compound; space group; system; method; remark; result; expt.
BaLa; P-6m2; -; r²SCAN; -; resistivity times mean free path, ρλ (along c) 14.15 10⁻¹⁶ Ω m²; -
MgTaN2; I4_1/amd, No. 141; -; r²SCAN; -; volume 10 Å³/atom; -
TiGa2Al; I-4m2, No. 119; -; HSE03+SOC; -; "density of states within about 0.2 eV of the Fermi level 0.315 states/eV per atom; mean Fermi velocity 6.501 10⁵ m/s"; -
Ti3Mg2; R-3m, No. 166; -2.4% biaxial strain in the (0001) plane, other dimensions held; GGA-PBEsol; -; lowest optical phonon at the zone centre (negative if imaginary) 162.9 cm⁻¹; -
BaSrCa2Sb2O; I4mm, No. 107; -1.2% biaxial strain in the (001) plane; GGA-PBEsol; -; "energy relative to the unstrained cell 2.798 meV/atom; mean in-plane stress, positive in tension -1.347 GPa"; -
stannite Ag2ZnSnS4; -; -; r²SCAN; -; "lattice constant a 5.481 Å; lattice constant c 12.18 Å; density 4.791 g/cm³; mean distance to the nearest neighbour 2.410 Å"; "a = 5.786, c = 10.829 Å (pirquitasite, stannite type); Ag2ZnSnS4 (pirquitasite, I-4): density = 4.822 g/cm³ (calculated from X-ray cell, X-ray diffraction)"
Zn2SeTe; P3m1, No. 156; -; r²SCAN; -; energy of formation -0.7 eV/atom; -
L10 CoPd; -; -; OFR2; -; volume 13 Å³/atom; -
CsRbSrS2O8; R3m; on the lattice of CsRbSrSe2O8; r2SCAN+D3(BJ); -; calculated band gap 6.2 eV; -
MgCd4Te5; I-4m2, No. 119; -3% biaxial strain in the (001) plane; HSE; -; "calculated smallest direct gap 1.779 eV; energy relative to the unstrained cell 8.614 meV/atom; mean in-plane stress, positive in tension -1.344 GPa"; -
IrNiCu4; P4/mmm; -; GGA-PBEsol; without LO-TO splitting; top optical phonon 274 cm-1; -
GeSbSe3; R-3; +1% uniaxial strain along [1-100]; BEEF-vdW; -; "energy relative to the unstrained cell 0.496 meV/atom; uniaxial stress, positive in tension 0.485 GPa"; -
wurtzite SiGe; P6_3mc, No. 186; -; r²SCAN; without LO-TO splitting; top optical phonon 413 cm-1; Si0.5Ge0.5 (diamond-type random alloy, Fd-3m): highest zone-centre phonon = 490 cm⁻¹ (film, 300 K, Raman scattering)
MgLaAgP2; P3m1, No. 156; -; GGA-PBEsol; without LO-TO splitting; top optical phonon 315 cm-1; -
In4AuSb5; Imm2; on the lattice of In4GaSb5; HSE12s; -; calculated band gap 0.0 eV; -
ScRhAg2; I4/mmm, No. 139; -; WC; -; calculated band gap 0.0 eV; -